Simulation summary

- Sc$_{6}$Be$_{16}$Si$_{7}$ (Fm$\bar{3}$m, no. 225): DFT (r2SCAN) formation enthalpy -0.15 eV/atom
- dirubidium tungstate (Rb$_{2}$WO$_{4}$) (P2$_{1}$/m, no. 11): DFT (PBE) V/N 29.0 Å³/atom [experimental value: Rb2WO4 (C2/m): volume 20.38 Å³/atom (diffraction)]